Compound	Space group	Theory	Remark	Result	lab value
CdPuO4	Cmmm	r²SCAN	-	modulus of rigidity 43 GPa; modulus of elasticity in tension 115 GPa	-
InAg3F6	P21/c, #14	HSE06	-	theoretical Eg 2.74 eV	-
AlPt5Mn2	Cmmm, #65	r²SCAN	-	volume per atom 14.8 Å3/atom	-
(311)-oriented OsWV2 surface	Fm-3m, #225	r²SCAN	-	vacuum work function 4.07 eV	-
defect chalcopyrite HgIn2Te4	I-4	the study of doping limits (r2SCAN, against HSE06's band edges)	-	upper limit of the Fermi level under n-type doping, measured down from the CBM -0.08 eV; Fermi-level limit for hole doping, measured upward from the top of the valence band 0.45 eV	-
Ba24TiV7O40	I-4m2	r2SCAN+U	the magnetic order is undecided	net spin moment 0.01 μB per atom	-
SnMgAg2Se4	I-42m, #121	r2SCAN+rVV10	-	formation energy from the elements -0.55 eV atom⁻¹	-
MoAs2O7	P21/c	r2SCAN+U+rVV10	-	volume per atom 13.9 Å3/atom	volume 14.08 Å³/atom (293 K, diffraction)